Simulation summary

At the Stillinger-Weber (force field) level, HgCdSeTe in R3m shows a volume of 30.9 Å3/atom. At the r2SCAN level, Ti3CN2 in Immm, no. 71 (ε_biax = -2.4% in the (010) plane) shows a volume of 9.4 Å3/atom. According to PBE+D3(BJ), Bi4O3Te3 in C2, no. 5 has a volume of 26.0 Å3/atom. According to SevenNet-l3i5 (machine-learned potential), Cr3AlB4 in Pmmm (+1.5% uniaxial strain along [010]) has a volume of 8.8 Å3/atom. Experimentally, unstrained Cr3AlB4 (Pmmm) has a volume of 8.83 Å³/atom (diffraction). According to PET-OMAD-S+D3(BJ) (machine-learned potential), Sn4S7Se in Pm, no. 6 has a volume of 21.5 Å3/atom. According to rigid-ion Morse (force field), ZrO2 in Pca21, no. 29 (uniaxially strained by +1.5% along [001]) has a volume of 11.5 Å3/atom. Measurements on unstrained ZrO2 (Pca21) find a volume of 11.28 Å³/atom (diffraction). According to PBE+D3(BJ), Mo2S3Se in P3m1, no. 156 has a volume of 17.8 Å3/atom. At the r2SCAN level, PbNa2PBr in Cmmm, no. 65 shows a volume of 28.7 Å3/atom. According to GFN1-xTB (tight binding), Bi4SnTe7 in P-3m1, no. 164 (ε_biax = +1.2% in the (0001) plane) has a volume of 29.6 Å3/atom. According to LDA, InTl2SbS4 in I-42m, no. 121 has a volume of 25.7 Å3/atom. According to PET-MAD-S 1.6+D3(BJ) (machine-learned potential), CdTe in P6222, no. 180 has a volume of 30.7 Å3/atom. Experimentally, CdTe (F-43m) has a volume of 34.01 Å³/atom (diffraction). At the MACE-MPA-0 (machine-learned potential) level, rutile SnO2 in P42/mnm, no. 136 (ε_biax = -1% in the (001) plane) shows a volume of 12.4 Å3/atom. As measured, unstrained SnO2 (P42/mnm) has a volume of 11.92 Å³/atom (diffraction). At the RPBE level, Al2TaTi in I4/mmm, no. 139 shows a volume of 16.7 Å3/atom. At the PBE level, ReO3 in P6322, no. 182 (ε_biax = +3% in the (0001) plane) shows a volume of 12.0 Å3/atom. When unstrained ReO3 (Pm-3m) is measured, the volume is 13.02 Å³/atom (diffraction). According to PBE+U, SrV2Bi2O7 in R32 has a volume of 18.9 Å3/atom. At the PBEsol level, Si2CGe in Pmn21, no. 31 (ε_biax = -0.75% in the (001) plane) shows a volume of 14.5 Å3/atom.